First-principles data

1. NbS2 (R-3m), (0001)-plane biaxial strain: +2.4%, cell clamped out of plane: r2SCAN+D3(BJ) mean nearest-neighbour (NN) spacing 2.489 Å, shortest center-to-vertex distance in the S coordination polyhedron 2.489 Å, d_max from S to its first coordination shell 2.489 Å
2. K2NaBi (P63/mmc): hybrid DFT (HSE06) atomic volume 40 Å³ per atom
3. HfIr6Sn (Amm2): DFT (PBEsol) atomic volume 15 Å³ per atom
4. Co2Mo2Si3Ge (P4mm): DFT (LDA) ΔEf -0.3 eV atom⁻¹
5. C12H14Cl2N2O8 (P-1), at 3 GPa: r2SCAN+D3(BJ) atomic volume 9 Å³ per atom; vs expt.: C12H14Cl2N2O8 (P-1) at ambient pressure: volume 10.17 Å³/atom (120 K, diffraction)
6. MoCoSi (Pnma): r2SCAN-L ΔEf -0.4 eV atom⁻¹
7. RbCoS2 (R-3m): DFT (PBEsol) softest optical mode frequency at q = 0 (negative if unstable) 87.18 cm^-1
8. Mo2S2SeTe, sheet: DFT (PBEsol) (remark: doubtful) ionization potential 5.7 eV
9. argutite (GeO2): hybrid DFT (HSE06) D_calc 6.247 g/cc, mean nearest-neighbour (NN) spacing 1.872 Å, lattice constant a 4.409 Å, length of lattice vector c 2.862 Å, minimum pair distance r_min around Ge sites 1.872 Å; vs expt.: density 6.24 g/cm³ (tetragonal), a = 4.396 Å (298 K, X-ray powder diffraction)
10. VPO5 (C2/c): PET-OMAD-S (machine-learned potential) bulk modulus B 76 GPa
11. SnSSe (P63mc), ε_biax = +1% in the (0001) plane: hybrid DFT (HSE06) theoretical band gap 1.4 eV; vs expt.: SnSSe (alloy, P-3m1): band gap 1.59 eV (nanostructure, diffuse reflectance)
12. Ti2Mg5 (R-3m), at the lattice parameters of Ti2Al5: DFT (r2SCAN) electronic density of states near the Fermi level (within about 0.2 eV) 0.489 states/eV per atom
13. Cs2LiInCl6 (Fm-3m): r2SCANh atomic volume 27 Å³ per atom; vs expt.: Cs2LiInCl6 (R-3m): volume 28.02 Å³/atom (diffraction)
14. In5GaSb6 (P3m1), at 6 GPa: DFT (r2SCAN) volume strain εV -10.08 %
15. Co4Ag3In3Sn2 (R3m): DFT (PBEsol) (remark: not the ground state) D_calc 8.712 g/cc, mean nearest-neighbour (NN) spacing 2.551 Å, lattice constant a 4.267 Å, length of lattice vector c 41.39 Å, average distance from the Co site to its 8 nearest neighbors 2.607 Å
16. Sr3LaSe4 (Cmmm): DFT (r2SCAN) electronic density of states near the Fermi level (within about 0.2 eV) 0.291 states/eV per atom